Computed values

crystal	space group	case	experimental value	method	remark	result
RbAlGeBr6	P312, No. 149	-	-	MS0	-	enthalpy of formation -1.21 eV atom⁻¹
LiAg3O2	Amm2	-	LiAg3O2 (Ibam): volume = 14.10 Å³/atom (diffraction)	HSE06 hybrid DFT	-	cell volume per atom 14.1 Å3/atom
zirconium ditelluride	R-3m, No. 166	uniaxially strained by +2.4% along [11-20]	-	rVV10	-	cell volume per atom 32.8 Å3/atom
Mg2Hg2S3Se	R3m, No. 160	-	-	HSE06 hybrid DFT	-	calculated VBM–CBM gap 1.13 eV
indium niobate	C2/m, No. 12	-	InNbO4 (P2/c): highest zone-centre phonon = 817 cm⁻¹ (powder, Raman spectroscopy)	DFT (PBEsol)	without LO-TO splitting	top zone-centre optical mode 929 cm^-1
Ca2Zn2SiGe	P-6m2	-	-	PET-OMAD-S (machine-learned potential)	without LO-TO splitting	top zone-centre optical mode 313 cm^-1
BeGeN2	I-42d, No. 122	-	-	DFT-LDA	-	K0 213 GPa
CaLaIn4	Imm2, No. 44	uniaxially strained by -2% along [100]	-	PET-MAD-S 1.6 (machine-learned potential)	-	E(ε) − E(0) 2.762 meV per atom; tension-positive uniaxial stress -1.637 GPa